compound	space group	functional	V/N [Å³ per atom]	measured
Bi₆GeSe₁₀	R3̄m	r²SCAN+rVV10	28	-
olivine ferric orthophosphate	Pnma	r²SCAN+U	11	volume 11.32 Å³/atom (diffraction)
CaSiAs₂	I4̄2d	r2SCAN	24	-
calcium ruthenium oxide (Ca₄Ru₆O₁₉)	I23	r2SCAN	13	-
calcium copper fluoride (CaCuF₅)	C2/c	r2SCAN	14	-
yttrium platinum oxide (Y₅Pt₂O₁₂)	C2/m	r2SCAN	13	-
barite-type barium selenate	-	r2SCAN	16	volume 15.63 Å³/atom (293 K, diffraction)
arsenopyrite-type FeAsSe	-	r2SCAN	16	-